DFT results

According to MACE-MPA-0 (machine-learned potential), PbHfSi3O9 (space group P-6c2) has a C44 of 47.14 GPa, a Poisson's ratio (Hill) of 0.291, a polycrystalline longitudinal sound velocity of 5.635 km/s, a S-wave velocity of the polycrystalline material of 3.062 km/s and a θ_D from elastic constants of 420.4 K.
At the r2SCAN level, MoO3 (space group Pna2_1) ([001], [010] shear strain component = +0.75%) shows an electron effective mass of 0.50 m_0.
According to MACE-MPA-0+D3(BJ) (machine-learned potential), ordered W0.5Mo0.5S2 (space group Pm) ((001)-plane biaxial strain: +0.75%) has an average volume per atom of 17.9 Å^3/atom.
At the PBE level, MnFeCo2Ni4 (space group Pmm2) shows an E_form of -0.05 eV atom⁻¹.
According to PET-MAD-S 1.6 (machine-learned potential), ScVMo2 (space group P2/m) ((010) biaxial strain, ε_∥ = +3%, ε_⊥ = 0) has a strain energy of 29.42 meV/atom and an average in-plane stress (tensile positive) of 9.010 GPa.
According to r2SCAN, tetragonal Fe2As (space group P4/nmm) has a net spin moment of 1.72 μB per atom.
According to LDA, HfMoTe4 (space group Pm) has a DOS within ~0.4 eV of E_F of 0.435 states/eV per atom.
According to PBEsol, Ru7Co (space group Im-3m) (remark: doubtful) has a DOS within ~0.2 eV of E_F of 2.246 states/eV per atom.
Experiment gives Cu2InGaTe4 (alloy, I-42d) a band gap of 1.27 eV (film, optical absorption). At the PBEsol level, Cu2InGaTe4 (space group I-4) shows a calculated bandgap energy of 0.21 eV.
According to PET-MAD-S 1.6+D3(BJ) (machine-learned potential), WSe3 (space group P4/ncc) ((001)-plane biaxial strain: -0.5%) (remark: doubtful: it relaxed to a cell whose proportions differ from the given one's by over 8%) has a strain energy of 0.621 meV/atom and an average in-plane stress (tensile positive) of -0.739 GPa.
At the PBE level, PtNiGeSi (space group Pm) shows a DOS within ~0.2 eV of E_F of 0.254 states/eV per atom.
At the MACE-MPA-0+D3(BJ) (machine-learned potential) level, GaAl3P3As (space group R3m) (+2% uniaxial strain along [0001]) shows a strain energy of 3.657 meV/atom and a tension-positive uniaxial stress of 2.837 GPa.
According to LDA, a two-dimensional (2D) nanosheet of ZrTe2 has a DOS within ~0.2 eV of E_F of 0.342 states/eV per atom.
At the PBEsol level, CaMg14Nb (space group P-6m2) ((0001)-plane biaxial strain: -1.6%) shows a (0001) out-of-plane strain of 0.671 %.
According to PBE, a two-dimensional (2D) nanosheet of La2SSe2 has a CBM depth below vacuum of 4.57 eV.
At the vdW-DF-C09 level, GaBN2 (space group Aem2) (remark: doubtful) shows a m_h* (harmonic average over directions) of 1.162 m_0.
When InN (F-43m) is measured, the highest zone-centre phonon is 457 cm⁻¹ (film, Raman scattering). According to PBE, wurtzite InN (remark: without LO-TO splitting) has a highest phonon wavenumber at q = 0 (without LO–TO splitting) of 539 cm-1.
At the PBEsol level, ordered Ge0.2Si0.8 (space group R3m) (uniaxial strain ∥ [0001]: +3%) (remark: doubtful: the gap is so narrow that the bands may be inverted) shows an electron effective mass of 0.28 m_0.
At the optB86b-vdW level, PdAgAuIn (space group P3m1) shows an average volume per atom of 18.0 Å^3/atom.
According to PBE, ZrTa2NbN4 (space group Cmmm) has an average volume per atom of 11.1 Å^3/atom.
At the WC level, zinc blende HgO (remark: without LO-TO splitting) shows a highest phonon wavenumber at q = 0 (without LO–TO splitting) of 176 cm-1.
In experiments on RbF (Fm-3m), the volume is 22.43 Å³/atom (diffraction). At the PBE level, RbF (space group F-43m) shows an average volume per atom of 31.1 Å^3/atom.
According to r2SCAN, ordered Ge0.5Si2.5N4 (space group Pm) ((010)-plane biaxial strain: -3%) has an electron effective mass of 0.49 m_0.
At the MACE-MPA-0 (machine-learned potential) level, Pb2HfTiO6 (space group P4mm) ((001)-plane biaxial strain: +1.6%) shows an average volume per atom of 13.9 Å^3/atom.